First-principles data

Crystal; Space group; Method; Result; experiment
Cr₃O₅; Cmcm; r2SCAN+rVV10; "shear modulus 97 GPa; Young's modulus 252 GPa"; -
PdF₂ (palladium(II) fluoride); Pbcn; HSE06; volume 14.0 Å³ per atom; PdF2 (P42/mnm): volume 13.87 Å³/atom (diffraction)
NiAl₆TiO₁₂; R3; r2SCAN; bulk modulus 247 GPa; -
GdBi₁₅O₁₆(SO₃)₈(010) slab; P1; r2SCAN; surface energy 0.47 J/m²; -